Compound & Space group & Case & expt. & Method & Remark & Result \\
\hline
(110)-oriented Cu surface & Fm-3m, #225 & thickness t = 7.6 Å & - & LDA (VWN) & doubtful & DOS within ~0.2 eV of E_F 0.385 states/eV per atom \\
ZnWO₄ (zinc tungsten oxide) & C2/c, #15 & nanosheet, 2 monolayers & - & r2SCAN0 & - & calculated E_g^dir 5.952 eV \\
ordered Mg₀.₅Zn₀.₅Al₂O₄ & I-4m2, #119 & In-for-Al substitution (In_Al), sublattice concentration 1/8 & - & PBEsol & - & unit cell dimension a 5.812 angstrom; c lattice constant 8.197 angstrom; average distance from the dopant site to its 6 nearest neighbors 2.129 angstrom; relative change in mean atomic volume 4.103 % \\
ordered W₀.₅Mo₀.₅SO & - & nanosheet & - & HSE06 & - & IP 6.12 eV \\
(0001)-oriented hcp Ru surface & - & thickness t = 12.9 Å & - & LDA & - & DOS within ~0.2 eV of E_F 1.026 states/eV per atom \\
(0001)-oriented C40 TaSi₂ surface & P6₄22, #181 & thickness t = 10.9 Å & - & MS2 & doubtful: it includes the strain energy of another functional's geometry & γ_surf 2.63 J/m^2 \\
vacancy-ordered double perovskite Cs₂SnCl₆ & - & - & optical gap 4.39 eV (powder, UV-vis absorption edge) & PBEsol & - & calculated E_g^dir 2.608 eV \\
scheelite-type BaWO₄ & I4₁/a, #88 & - & - & PBE & - & volume 17.7 Å^3/atom \\